Compound	Space group	Case	measured	Functional	Remark	Result
tetragonal PdTi3	P4/mmm	non-spin-polarized	-	DFT (r2SCAN)	-	formation energy -0.23 eV/atom
cubic Ba2CaO6Se	Fm-3m	-	-	a hybrid's calculation of manganese's light (HSE06 ΔSCF on r2SCAN+U's structure, scaled to measurement)	-	energy of Mn²⁺'s emission 2.376 eV
tetragonal Nb16S	P4/mmm	non-spin-polarized	-	DFT (r2SCAN)	-	volume 18.2 Å³/atom
(010) orthorhombic indium monoiodide surface	Cmcm	-	-	r2SCAN+rVV10	about 0.3 eV more on a face of like energy	semilocal electron affinity 3.32 eV; semilocal ionisation energy 4.74 eV
Li2CuP	P63/mmc	-	-	DFT (r2SCAN)	-	magnetic moment 0.00 μB/atom
monoclinic gold(III) phosphate	C2/c	-	-	hybrid DFT (HSE06)	-	complexity factor of the electrons in HSE06 1; electron mass in HSE06, in the lightest direction 3.86 mₑ; electron mass in HSE06, in the heaviest direction 6.42 mₑ; least vertical distance from the electrons' band to the next, near its edge, in HSE06 0.31 eV; assured complexity factor of the electrons in HSE06 1; assured density-of-states mass of the electrons in HSE06 4.15 mₑ
Pd2B	Pnnm	-	-	DFT (r2SCAN)	-	surface energy of the lowest termination of the easiest face at the B-rich limit 1.45 J/m²; work function of the lowest termination of the easiest face at the B-rich limit 4.32 eV
orthorhombic IrU	Cmcm	-	IrU (P21): volume 20.57 Å³/atom (diffraction)	DFT (r2SCAN)	-	volume 21.2 Å³/atom
cubic GaNi7Si16	Fm-3m	-	-	DFT (r2SCAN)	-	bulk modulus 146 GPa
RbAlO2	Fd-3m	-	-	r2SCAN+rVV10	-	magnetic moment 0.00 μB/atom
tetragonal N5ScU4	I4/mmm	-	-	DFT (r2SCAN)	-	density 12.59 g/cm³; energy above competing phases 40 meV/atom; cohesive energy 6.59 eV/atom; states at Fermi level 0.58 per eV per atom
rhombohedral GeNiO3	R-3	-	-	DFT (r2SCAN)	-	density 6.21 g/cm³; energy above competing phases 28 meV/atom; cohesive energy 4.98 eV/atom